DFT results

Q: What does PW91 give for LaSi2TaO8 (100) [I-4m2] (t_film = 3.4 Å) (remark: doubtful: it includes the strain energy of another functional's geometry)?
A: The γ_surf is 0.87 J/m².

Q: What does mBJ give for In4HfGeSi2O14 [Cm] (remark: doubtful)?
A: The m_h* (harmonic average over directions) is 8.961 mₑ.

Task: estimate the DFT (PBEsol) result for Ta2AsP (010) [Imm2] (t_film = 8.5 Å) (remark: doubtful: it includes the strain energy of another functional's geometry).
Answer: γ_surf 2.87 J/m²

Q: What does DFT (PBEsol) give for a (100) film of TaTiSi2 (about 7 Å thick (on the ordered crystal's own axes))?
A: The vacuum work function is 4.16 eV.

Q: What does HSE06@PBE give for the (010) surface of GeSiO4 [Cc] (4.4 Å film)?
A: The electron affinity is 3.66 eV.

Q: What does revPBE+D3 give for a free-standing 2D crystal of BiSbTe3 [R3m] (1-layer)?
A: The electron affinity is 4.16 eV.

Task: estimate the r2SCAN meta-GGA result for CoNiGeSi (010) [Pmn2_1] (t_film = 10.6 Å).
Answer: vacuum work function 4.83 eV

Q: What does MACE-MPA-0 (machine-learned potential) give for NiAgCu2 (100) [I-4m2] (t_film = 7.4 Å)?
A: The γ_surf is 1.24 J/m².

Q: What does rVV10 give for a free-standing 2D crystal of HfTiSe4 [C2/m] (2-layer-thick film)?
A: The vacuum work function is 5.46 eV.

Q: What does DFT (PBE) give for NaLiCr2F8 [Immm]?
A: The magnetic moment is 0.50 μ_B/atom.

Task: estimate the HSE06 hybrid DFT result for a neutral Sn-on-Ge antisite in Sn2GeSi [P-4m2] (under +0.5% of biaxial strain in the (001) plane, 32-atom cell).
Answer: theoretical maximum gap around the Fermi energy 0.505 eV and theoretical energy gap between occupied and unoccupied states 0.505 eV

Q: What does r2SCAN meta-GGA give for As substituting for Si in SrSi2 [P4132] (1 in 16)?
A: The substitutional energy is -0.21 eV.

Task: estimate the DFT (PBEsol) result for MnCo3 (110) [P4/mmm] (t_film = 5.9 Å).
Answer: magnetic moment 2.11 μ_B/atom

Task: estimate the r2SCAN meta-GGA result for C substituting for N (C(N)) (next to 5 Hf and 1 Ti) in HfTiN2 [P4/nmm] (x_C = 12.5%).
Answer: near-Fermi-level density of states (DOS, window half-width ≈ 0.4 eV) 0.355 states/eV per atom

Task: estimate the r2SCAN+SOC result for ThGeTe (100) [I4/mmm] (t_film = 8.3 Å) (remark: doubtful: the cells may differ in a second way, such as a distortion that only some of them made, so their differences needn't come from the stated change).
Answer: vacuum work function 4.58 eV

Q: What does SCAN give for L12 Fe3Ni [Pm-3m]?
A: The near-Fermi-level density of states (DOS, window half-width ≈ 0.4 eV) is 0.928 states/eV per atom, the spin polarisation near the Fermi level is -71.76 % and the maximum site-projected spin moment is 2.846 μB.

Task: estimate the r2SCAN meta-GGA result for Si substituting for In (Si(In)) (site 1 of 2) in In3GaTe4 [P-1] (1/12 substitution).
Answer: near-Fermi-level density of states (DOS, window half-width ≈ 0.4 eV) 0.396 states/eV per atom

Q: What does WC give for VTaSe4 (100) [Cmmm] (t_film = 8.7 Å) (remark: doubtful: it includes the strain energy of another functional's geometry)?
A: The γ_surf is 0.38 J/m².

Task: estimate the DFT (PBEsol) result for Pd2GeSi [Pmn2_1].
Answer: density 8.580 g/cm^3, average nearest-neighbor distance ⟨d_NN⟩ 2.465 Å, cell length a 3.434 Å, b 5.727 Å, length of lattice vector c 6.170 Å and average distance between Pd and its 10 nearest neighbours 2.692 Å

Task: estimate the DFT-LDA result for a (10-10) film of VP (about 8 Å thick, with S for the outermost P).
Answer: near-Fermi-level density of states (DOS, window half-width ≈ 0.2 eV) 1.046 states/eV per atom and maximum site-projected spin moment 0.000 μB

Q: What does PET-OMat-S (machine-learned potential) give for the (010) surface of Hf3ZrCN [Amm2] (3.8 Å film)?
A: The γ_surf is 1.89 J/m².

Task: estimate the DFT (PBE) result for Ga4As3P [P-43m].
Answer: theoretical maximum gap around the Fermi energy 0.868 eV and theoretical energy gap between occupied and unoccupied states 0.868 eV
In experiments on Ga4As3P (alloy, F-43m), the band gap is 1.72 eV (film, photoluminescence).

Task: estimate the DFT (PBEsol) result for Ca3MgF8 [Pm-3m].
Answer: density 3.293 g/cm^3, average nearest-neighbor distance ⟨d_NN⟩ 2.247 Å, cell length a 5.308 Å, average distance between Ca and its 8 nearest neighbours 2.325 Å and average distance between Mg and its 8 nearest neighbours 2.221 Å

Task: estimate the PET-OMat-S (machine-learned potential) result for Zr2VW3Si3 [Amm2].
Answer: shear modulus (VRH average) 97.44 GPa, aggregate Young's modulus Y (VRH) 250.6 GPa, maximum zone-centre phonon frequency ω_max of the modelled cell 452.7 cm-1, E_mix (ref. ZrWSi and VWSi, both P-62m) 34.42 meV/atom, Poisson's ratio (Hill) 0.286 and longitudinal wave speed c_L in a polycrystal 5.707 km s⁻¹

Q: What does DFT (PBEsol) give for TlGaTe2 [I4/mcm]?
A: The atomic volume is 29.3 Å^3/atom.
When TlGaTe2 (I4/mcm) is measured, the volume is 30.48 Å³/atom (diffraction).

Task: estimate the HSE06@PBE result for AlGaAs2 (11-20) [P3m1] (t_film = 12.0 Å).
Answer: theoretical minimum vertical band gap 2.034 eV

Task: estimate the DFT (PBE) result for SrCu4As2 (10-10) [R-3m] (t_film = 3.6 Å).
Answer: near-Fermi-level density of states (DOS, window half-width ≈ 0.2 eV) 0.341 states/eV per atom

Q: What does DFT (PBEsol) give for Fe2Ni2Tl2Te3S [C2] (remark: not the ground state)?
A: The near-Fermi-level density of states (DOS, window half-width ≈ 0.4 eV) is 0.854 states/eV per atom, the spin polarisation near the Fermi level is -6.73 %, the maximum site-projected spin moment is 1.977 μB and the E_mix (ref. FeNiTlS2 and FeNiTlTe2, both I-4m2) is 9.928 meV/atom.

Task: estimate the HSE06@PBE result for a free-standing 2D crystal of paraguanajuatite (Bi2Se3) (3-layer-thick film).
Answer: electron affinity 4.99 eV

Q: What does HSE06@PBE give for a free-standing 2D crystal of HfZrS4 [C2/m] (1-layer)?
A: The IP is 6.91 eV.

Task: estimate the HSE06@PBE result for a (111) slab of strontiofluorite (SrF2) (t_film = 6.6 Å).
Answer: theoretical minimum vertical band gap 8.382 eV

Task: estimate the MACE-MPA-0 (machine-learned potential) result for Ni2GeSi (010) [P2_1/m] (t_film = 3.4 Å).
Answer: γ_surf 1.26 J/m²